DFT results

Task: estimate the HSE06@PBE result for MgB2ZrO6 (R-3) (-0.75% biaxial strain in the (0001) plane).
Answer: calculated min. direct gap 6.612 eV

Q: What does RPBE give for a two-dimensional (2D) nanosheet of WMoSe3Te (+0.75% in-plane uniaxial strain perpendicular to the shortest lattice vector)?
A: The calculated min. direct gap is 1.275 eV.

Task: estimate the r²SCAN+rVV10 result for Pb2BiTaO6 (Pmm2).
Answer: calculated min. direct gap 1.873 eV

Task: estimate the GLLB-SC result for a two-dimensional (2D) nanosheet of ZrSSe (strained +0.8% along both in-plane axes).
Answer: calculated min. direct gap 2.272 eV

Task: estimate the HSE06 result for alpha-silicon nitride (P31c) ((0001) in-plane biaxial strain of -1.5%).
Answer: calculated min. direct gap 6.451 eV
As measured, unstrained Si3N4 (P31c) has an optical gap of 5.6 eV (powder, diffuse reflectance edge).

Q: What does LAK give for ordered Sc0.875Ga0.125N (P-6m2)?
A: The calculated min. direct gap is 2.103 eV.

Q: What does mBJ give for chalcopyrite zinc silicon arsenide ((100) in-plane biaxial strain of -1%)?
A: The calculated min. direct gap is 1.674 eV.
Measurements on unstrained ZnSiAs2 (chalcopyrite, I-42d) find a smallest direct gap of 2.13 eV (300 K, A transition, pseudodirect material).

Q: What does PBEsol give for YSc2GaN4 (I4/mmm)?
A: The calculated min. direct gap is 0.424 eV.

Q: What does LDA give for Al3PAs2 (P3m1)?
A: The calculated min. direct gap is 2.192 eV.

Q: What does LAK give for Sn2Ge4Se3Te3 (Cm)?
A: The calculated min. direct gap is 0.468 eV.

Task: estimate the HSE06 result for CsRbSnI6 (F-43m) (+0.75% axial strain in the [111] direction).
Answer: calculated min. direct gap 0.712 eV

Q: What does r²SCAN give for zincblende aluminum arsenide (F-43m) ((001) in-plane biaxial strain of +1.5%)?
A: The calculated min. direct gap is 2.384 eV.
When unstrained AlAs (zincblende, F-43m) is measured, the smallest direct gap is 3.14 eV (300 K, transmission).

Task: estimate the optB88-vdW result for InGaSSe (R3m).
Answer: calculated min. direct gap 0.323 eV

Task: estimate the PBEsol result for ordered In0.5Al1.5O3 (Cm).
Answer: calculated min. direct gap 3.399 eV

Task: estimate the RPBE result for B2PN (P-4m2).
Answer: calculated min. direct gap 0.523 eV

Task: estimate the LDA+U result for manganese gallate (MnGa2O4) (Fd-3m).
Answer: calculated min. direct gap 1.776 eV

Q: What does HSE06 give for Ag5Ti2F13 (C2/m)?
A: The calculated min. direct gap is 3.575 eV.

Q: What does HSE06@PBE give for calcium magnesium nitride (CaMg2N2) (P-3m1)?
A: The calculated min. direct gap is 3.270 eV.
In the lab, it shows a band gap of 3.2 eV (trigonal P-3m1, powder, 300 K, diffuse reflectance).

Q: What does PBE give for a two-dimensional (2D) nanosheet of Zr3Se5S?
A: The calculated min. direct gap is 1.196 eV.

Q: What does mBJ give for Sc6InN7 (C2/m)?
A: The calculated min. direct gap is 1.978 eV.

Q: What does PBE give for Al3Ta3N8 (R-3m)?
A: The calculated min. direct gap is 1.594 eV.

Task: estimate the GW (G0W0 from LDA) result for PbSnO2 (P4mm).
Answer: calculated min. direct gap 2.735 eV

Q: What does PBE+D3 give for ordered Ge0.5Si0.5C (P-4m2) ((001) in-plane biaxial strain of -1.5%)?
A: The calculated min. direct gap is 1.997 eV.

Q: What does LDA give for Al4PAs2Sb (Pm)?
A: The calculated min. direct gap is 0.798 eV.